The (010) facet of monoclinic Cd3ZnSe2Te2 [No. 8] (film thickness 11.1 Å) was studied in PBE, where its calculated Eg equals 1.26 eV. A (010) film of CoCuSi2 (about 11 Å thick (on the ordered crystal's own axes), with Ag for the outermost Cu) was studied in rev-vdW-DF2, where its calculated Eg equals 0.00 eV. Within HSE06@PBE, reidite (ZrSiO4) [I41/a] is found to have a calculated Eg of 6.43 eV. Measurements on ZrSiO4 (I41/amd) find a band gap of 7.1 eV (estimate from synchrotron-excited luminescence spectra). The (11-20) facet of trigonal MgZn3O4 [No. 156] (film thickness 4.9 Å) was studied in vdW-DF-C09, where its calculated Eg equals 2.07 eV. When Mg0.25Zn0.75O (alloy, wurtzite, P63mc) is measured, the band gap is 3.8 eV (film, 300 K, optical absorption). orthorhombic CsNa2BO3 [No. 59] was studied in HSE06@PBE, where its calculated Eg equals 4.98 eV. Within r2SCAN+rVV10, tetragonal InLiO [No. 123] is found to have a calculated Eg of 0.00 eV. The (10-11) facet of rhombohedral SiSn [No. 166] (3.6-Å-thick slab passivated with hydrogen) was studied in PBEsol, where its calculated Eg equals 1.48 eV. Within r2SCAN0, beta-mercuric sulfide [No. 216] is found to have a calculated Eg of 1.22 eV. When HgS (F-43m) is measured, the optical gap is 0.54 eV (film, absorption edge from transmission and reflection). orthorhombic tin(II) sulfide [No. 62] was studied in PBE0@PBE, where its calculated Eg equals 2.00 eV. Measurements on it find a band gap of 1.05 eV (alpha-SnS, orthorhombic Pnma). Within PBE, a (0001) film of Ti (about 9 Å thick, with Nb for the outermost Ti) is found to have a calculated Eg of 0.00 eV. Within r2SCAN, the (010) facet of orthorhombic Ta3CN2 [No. 38] (film thickness 9.2 Å) is found to have a calculated Eg of 0.00 eV. The (11-20) facet of CuPt-ordered InGaP2 (film thickness 8.0 Å) was studied in HSE06@PBE, where its calculated Eg equals 1.96 eV. In the lab, bulk InGaP2 (CuPt-ordered, R3m) shows a band gap of 1.8 eV (298 K, approximate, spontaneously ordered sample). A two-dimensional structure of monoclinic TaSnS2Se2 [No. 6] (2 layers thick) was studied in optB86b-vdW, where its calculated Eg equals 0.00 eV. Within HSE06@PBE, Sb4S3Te2Se [Pm] is found to have a calculated Eg of 0.80 eV. Within LDA, the (11-20) facet of hexagonal NbP (niobium monophosphide) [No. 187] (film thickness 6.6 Å) is found to have a calculated Eg of 0.00 eV. Measurements on bulk NbP (non-centrosymmetric tetragonal, I41md) find a band gap of 0 eV (metallic, no gap). tetragonal Rb2KAsCl5F [No. 107] was studied in HSE06@PBE, where its calculated Eg equals 4.49 eV. The (010) facet of monoclinic SrSnO2 [No. 11] (film thickness 8.9 Å) was studied in PBE, where its calculated Eg equals 2.00 eV. Within HSE06@PBE, the (11-20) surface of GaBN2 [R3m] (8.6 Å film) is found to have a calculated Eg of 3.37 eV. Within LDA, the (100) facet of orthorhombic Cd2SSe [No. 31] (film thickness 6.2 Å) is found to have a calculated Eg of 1.79 eV. Within LDA, LuLaB8 [Pmc21] is found to have a calculated Eg of 0.00 eV. Within PBEsol, the (0001) facet of rhombohedral InCu3O2 [No. 166] (film thickness 13.0 Å) is found to have a calculated Eg of 0.28 eV. A two-dimensional structure of monoclinic BiSbGa2Te6 [No. 6] (2 layers thick) was studied in HSE06@PBE, where its calculated Eg equals 0.57 eV. Within r2SCAN, the (010) facet of orthorhombic CoAl6 [No. 71] (film thickness 9.4 Å) is found to have a calculated Eg of 0.00 eV. Within GLLB-SC, In2GaAl3P3As3 [Cm] is found to have a calculated Eg of 2.32 eV. Within r2SCAN, the (010) facet of orthorhombic In2GaAsSb2 [No. 44] (film thickness 13.3 Å) is found to have a calculated Eg of 0.25 eV. moganite (SiO2) [C2/c] was studied in LDA, where its calculated Eg equals 5.73 eV. As measured, SiO2 (quartz, P3121) has a band gap of 9.0 eV (approximate). The (100) surface of HfO2 [P42/nmc] (9.0 Å film) was studied in r2SCAN, where its calculated Eg equals 3.60 eV. Experimentally, bulk HfO2 (phase not stated) has a band gap of 5.8 eV. hexagonal InTe (indium(II) telluride) [No. 194] was studied in PBEsol+D3, where its calculated Eg equals 0.22 eV. Experiment gives InTe (P63/mmc) a band gap of 1.8 eV (film, 2 layers, scanning tunnelling spectroscopy). triclinic Ge2SnSiO8 [No. 1] was studied in PBE, where its calculated Eg equals 3.23 eV. rock-salt rubidium chloride was studied in HSE06@PBE, where its calculated Eg equals 6.33 eV. Measurements on it find a band gap of 8.5 eV (rock salt, mostly low-temperature values). Within r2SCAN, rhombohedral GaInO3 [No. 155] is found to have a calculated Eg of 2.32 eV. In experiments on GaInO3 (β-Ga2O3 type, C2/m), the band gap is 3.3 eV (approximate). The (11-20) facet of trigonal MgZnSSe [No. 156] (film thickness 16.1 Å) was studied in PBE, where its calculated Eg equals 2.18 eV.